DFT results

compound	symmetry	case	functional	remark	result	measured
Sr2Cu2HfSe5	C2/m	-	DFT (r2SCAN)	-	compression modulus 52 GPa	-
Nb2O5	C2/m	-	DFT (r2SCAN)	doubtful: a label or description may not fit the structure that was computed	isotropic shear modulus μ (Hill approximation) 24.84 GPa; Young's modulus (Voigt–Reuss–Hill average) 65.89 GPa	Nb2O5 (P2/m): shear modulus = 58.5 GPa (polycrystal, 295 K, sonic resonance); Nb2O5 (phase not stated): Young's modulus = 150 GPa (ceramic, 293 K, hot pressed, approximate)
Mg2Y3Ag	P4/mmm	-	PET-OMat-S (machine-learned potential)	without LO-TO splitting	highest-frequency Γ mode without LO–TO splitting 220 cm-1	-
HfSnPtSe6	R3	(0001) in-plane biaxial strain of -1.2%	r²SCAN+D3(BJ)	-	atomic volume 25 Å^3/atom	-
CuInO2	C2/m	-	DFT (PBEsol)	doubtful: it relaxed to a cell whose proportions differ from the given one's by over 8%	atomic volume 14 Å^3/atom	CuInO2 (R-3m): volume = 13.60 Å³/atom (diffraction)
V2NbMoC3	R3m	-	SevenNet-l3i5 (machine-learned potential)	-	formation energy per atom -0.3 eV atom⁻¹	-
Au5ZnAl2	Cmmm	-	DFT (PBEsol)	-	density of states N(E) averaged over approximately EF ± 0.2 eV 0.202 states/eV per atom	-
Rb2MnF5Br	I4mm	-	DFT (PBEsol)	without LO-TO splitting	highest-frequency Γ mode without LO–TO splitting 601 cm-1	-
In3GaSe3S	Cm	under uniaxial strain of +0.5% in the [001] direction	r²SCAN+D3(BJ)	-	minimum optical phonon frequency ω_min at the Γ point (imaginary modes negative) 44.51 cm-1	-
In2Bi	P63/mmc	-	RPA@r²SCAN	-	formation energy per atom 0.0 eV atom⁻¹	-
zircon-type HfSiO4	-	(110) in-plane biaxial strain of +1%	r²SCAN0	-	atomic volume 11 Å^3/atom	unstrained HfSiO4 (I41/amd): volume = 10.73 Å³/atom (diffraction)
SnO	Pmn21	shear strain of +1.5% between the [100] and [010] directions	rVV10	-	minimum optical phonon frequency ω_min at the Γ point (imaginary modes negative) 94.19 cm-1	-